## VCsN2 in Fd-3m
r2SCAN results
shear modulus G: 50 GPa
Young's modulus of elasticity: 132 GPa

## Ni2GeSi in P2_1/m
phonons alone in r²SCAN, at 300 K results
electron mean free path λ at 300 K (r2SCAN, with any SOC correction): 13.2 nm
phonon-limited electrical resistivity at 300 K (r2SCAN, including any spin-orbit correction): 10.31 μΩ cm

## LiSb3O8 in P21/c, (110) surface
r2SCAN results
remark: may be polar
surface formation energy: 1.53 J m-2

## (30-1)-oriented Al2Ga3Cu5Se9S surface in C2
r2SCAN results
surface formation energy: 0.45 J m-2

## AuSr2Sb in Fm-3m
HSE06 results
calculated lowest direct bandgap: 0.98 eV

## TiPdPb in P-4, (201) surface
r2SCAN results
remark: may be polar
surface formation energy: 1.31 J m-2

## NiCo2Zr2YSb3 in Imm2
r2SCAN results
calculated band gap: 1.05 eV

## AlIn3K4P4 in Pm
r²SCAN+rVV10 results
formation energy: -0.54 eV per atom

## K3VO4 in P213
r²SCAN+rVV10, harmonic results
r2SCAN wavenumber of the lowest Γ-point optical phonon (negative when imaginary): -56 cm-1
maximum Γ-point phonon frequency ω_max (r²SCAN, no non-analytic term correction): 883 cm-1
ω_min at cell-doubling q-points (r2SCAN, negative if imaginary): -53 cm-1
r2SCAN imaginary soft-mode frequency (most negative value, 0 if none): -56 cm-1
highest phonon frequency calculated with r2SCAN: 905 cm-1

## ZnMgBaP2 in P3m1
r²SCAN+rVV10 results
magnetic moment per atom: 0.00 μB per atom

## cubic Ti3Sb
r2SCAN results
bulk modulus B: 120 GPa

## ScZr2N3 in P63mc
r2SCAN results
intrinsic resistivity at 300 K: 30.5 μΩ cm

## LiGa2 in P63/mmc
r2SCAN results
magnetic moment per atom: 0.00 μB per atom

## Hg2PoTe in P2/m
r²SCAN+rVV10 results
magnetic moment per atom: 0.00 μB per atom

## TaGeAs in Pnma
r2SCAN results
magnetic moment per atom: 0.00 μB per atom

## Ti7MnPb8O24 in P4mm
r2SCAN results
remark: the magnetic order is undecided
site magnetic moment (max.): 2.31 μB
Js: 0.07 T
E(lowest non-FM order) − E(FM): 0.0 meV per magnetic atom

## GaS in R-3m
HSE06 results
calculated lowest direct bandgap: 2.58 eV
calculated Eg (with SOC): 2.41 eV
expt.: GaS (3-layer polytype, R-3m): band gap = 2.55 eV (film, room-temperature photoluminescence)

## C17H50Br in P1
r²SCAN+rVV10 results
volume per atom: 8.9 Å^3/atom

## Nb3Mo4 in R-3m
r2SCAN results
magnetic moment per atom: 0.00 μB per atom

## (11-28)-oriented YLiSi surface in P6_3/mmc
PBEsol results
electron work function: 3.06 eV

## rhombohedral P
r²SCAN+D4 results
calculated band gap: 0.00 eV
expt.: P (black phosphorus (orthorhombic), Cmce): band gap = 0.33 eV (4.4 K, scanning tunneling spectroscopy)

## Nb3B2 in P4/mbm
r2SCAN results
ρ: 7.86 g cm⁻³
energy relative to competing phases: -32 meV/atom
cohesive energy Ec: 7.05 eV per atom
density of states at the Fermi energy: 0.27 per eV per atom
expt.: density = 7.95 g/cm³ (tetragonal, theoretical density from lattice)

## NaCa3Gd4Ti3Ta4NbO28 in P2/m, (100) surface
r2SCAN results
surface formation energy: 1.28 J m-2

## YWN3 in Pna21, (100) surface
r2SCAN results
E_vac − E_VBM: 5.53 eV

## α-Bi2O5Se in Aem2
r²SCAN+rVV10 results
highest Γ-point phonon frequency without LO–TO splitting: 817 cm-1
position of the strongest Raman peak between 700 and 1400 cm⁻¹: 817 cm-1
Raman scattering efficiency of the strongest peak in the 700–1400 cm⁻¹ range: 330.6 10⁻⁹ per cm and steradian
fraction of the full spectrum's integrated Raman intensity due to the strongest line from 700 to 1400 cm⁻¹: 14 %
total Raman dS/dΩ (non-LO modes, 700–1400 cm⁻¹): 413.2 10⁻⁹ per cm and steradian

## ZnK4SeS2 in P-1
r²SCAN, quasi-harmonic to first order results
mean linear thermal expansion coefficient at 300 K from r2SCAN: 25.8 ppm/°C
average Grüneisen parameter at 300 K (r2SCAN): 1.10
thermal pressure coefficient αK_T at 300 K calculated with r²SCAN: 1.50 MPa/K

## Lu2Pb4O7 in Iba2
r²SCANh results
formation energy: -2.20 eV per atom

## Os3Mn2C in P-6m2
r2SCAN results
ρ: 16.02 g cm⁻³
energy relative to competing phases: 156 meV/atom
cohesive energy Ec: 6.32 eV per atom
density of states at the Fermi energy: 0.56 per eV per atom

## Ge4Mo3N9 in P-6m2
r2SCAN results
ρ: 6.47 g cm⁻³
energy relative to competing phases: -6 meV/atom
cohesive energy Ec: 5.07 eV per atom
density of states at the Fermi energy: 0.08 per eV per atom

## SnMgO2F2 in Pmmm
r2SCAN results
volume per atom: 11.8 Å^3/atom

## BaBiO2Br in Pnma, gap: HSE06, wavelength: 193, period: 100, width: 30, height: 150
Meep, on r²SCAN+rVV10 with the gap of HSE06 results
wire grid polarizer contrast ratio at 193 nm: 38.4 dB
WGP transmittance at 193 nm: 25 %

## CaCu2GeTe4 in I-42m
HSE06 results
calculated lowest direct bandgap: 1.60 eV
ρ: 5.09 g cm⁻³
energy relative to competing phases: 82 meV/atom